We ran HSE06 on a (1 0 0)-oriented orthorhombic calcium tin sulfide Ca2SnS4 surface in Pbam, #55 (10.6 Å thin film) and found that its ionization potential (IP) is 6.0 eV.
When a neutral hafnium-site vacancy in tetragonal ordered Hf2In0.5Ga0.5 in P4/mcc, #124 (24-site supercell) is calculated with r2SCAN+SOC, the D(E) averaged from about 0.4 eV below to about 0.4 eV above E_F is 0.830 states/eV per atom.
We ran r2SCAN on Ca5S4Se in C2/m and found that its formation enthalpy is -2.4 eV atom⁻¹.
We ran PBEsol on a (11-20)-oriented 1T-palladium diselenide surface in P-3m1, #164 (7.5 Å thin film) and found that its D(E) averaged from about 0.2 eV below to about 0.2 eV above E_F is 0.481 states/eV per atom.
We ran PBEsol on the (10-10) surface of BaCu2Al in P63/mmc (7.4 Å film) and found that its electron work function is 3.2 eV.
We ran HSE12 on a neutral Ir vacancy in Sc4IrZn3 in P4/mmm (32-atom cell) and found that its D(E) averaged from about 0.4 eV below to about 0.4 eV above E_F is 0.394 states/eV per atom.
We ran PBEsol on germanium incorporated on the antimony sublattice (site 4 of 6) in a sheet of Sb2SSeTe (1-in-18 replacement) and found that its calculated maximum bandgap in the neighbourhood of the Fermi energy is 0.514 eV and its calculated energy gap between occupied and unoccupied states is 0.000 eV.
When tetragonal calcium nickel silver carbide Ca2NiAgC in P4/mmm, #123 is calculated with PBEsol, the D(E) averaged from about 0.4 eV below to about 0.4 eV above E_F is 0.389 states/eV per atom.
We ran r2SCAN on a (1 0 0)-oriented monoclinic intermetallic Pt2Pd2Sn surface in C2/m, #12 (9.4 Å thin film) and found that its specific surface energy is 1.5 J/m^2.
When a neutral platinum-on-aluminum antisite defect in tetragonal platinum aluminum oxide PtAlO4 in I4_1md, #109 (24-site supercell) is calculated with PBEsol (remark: doubtful: the average over energy may be far from the value at the Fermi level itself, and can even change the other way), the D(E) averaged from about 0.4 eV below to about 0.4 eV above E_F is 0.410 states/eV per atom.
When a (1 1 0)-oriented monoclinic hafnium copper germanide Hf2CuGe surface in P2_1/m, #11 (9.0 Å thin film) is calculated with PET-OMat-S (machine-learned potential), the specific surface energy is 2.0 J/m^2.
When tetragonal LiCu2AgZrSe4 in P-42m, #111 is calculated with PBEsol, the volume per atom is 22 Å^3/atom.
We ran optB88-vdW on a (1 1 0)-oriented tetragonal intermetallic Y2IrIn surface in P4/mmm, #123 (12.1 Å thin film) (remark: doubtful) and found that its D(E) averaged from about 0.2 eV below to about 0.2 eV above E_F is 0.630 states/eV per atom.
We ran TASK on tetragonal intermetallic VCrPd14 in P4/mmm, #123 and found that its D(E) averaged from about 0.4 eV below to about 0.4 eV above E_F is 1.100 states/eV per atom, its spin polarization near the Fermi level is 38.64 % and its largest local spin magnetic moment μ_spin is 3.667 μB.
When monoclinic Sb2SSe2 in Cm, #8 is calculated with DD-r2SCANH, the calculated bandgap energy is 0.7 eV. Experimentally, Sb2SSe2 (alloy, Pnma) has a band gap of 1.25 eV (nanostructure, optical absorption).
When the (001) surface of KAl2NbO6 in C2/c (11.3 Å film) is calculated with HSE06, the conduction band minimum below the vacuum level is 2.9 eV.
When a neutral sulfur-site vacancy (site 3 of 3) in trigonal NbW2S3Se3 in P3m1, #156 (36-site supercell) is calculated with rVV10, the D(E) averaged from about 0.4 eV below to about 0.4 eV above E_F is 0.320 states/eV per atom.
We ran vdW-DF2 on a (1 1 0)-oriented tetragonal intermetallic Ni4Zn surface in I4/m, #87 (7.8 Å thin film) and found that its electron work function is 4.4 eV.
We ran r2SCAN on the (11-20) surface of Y4CuZn2Ga in R-3m (9.9 Å film) and found that its D(E) averaged from about 0.2 eV below to about 0.2 eV above E_F is 0.964 states/eV per atom.
We ran HSE06 on tellurium incorporated on the sulfur sublattice (site 2 of 3) in orthorhombic AgCu2PS4 in Pmn2_1, #31 (1-in-16 replacement) and found that its calculated maximum bandgap in the neighbourhood of the Fermi energy is 2.278 eV and its calculated energy gap between occupied and unoccupied states is 2.278 eV.
When a neutral sulfur-site vacancy (next to 3 Sn) in monoclinic TaSn3S4Se4 in P2/m, #10 (24-site supercell) is calculated with HSE06+D3(BJ), the D(E) averaged from about 0.4 eV below to about 0.4 eV above E_F is 0.223 states/eV per atom.
When a (001)-oriented slab of indium vanadate (~7 Å thick, outermost O replaced by Se) is calculated with r2SCAN, the total magnetic moment per atom is 0.1 μ_B/atom.
We ran HSE06 on hexagonal tantalum disilicide and found that its volume per atom is 14 Å^3/atom. Measurements on it find a volume of 14.47 Å³/atom (diffraction).
We ran PBEsol on a (0 1 0)-oriented orthorhombic intermetallic Ba5ZnIn2 surface in Pbam, #55 (21.2 Å thin film) and found that its electron work function is 2.1 eV.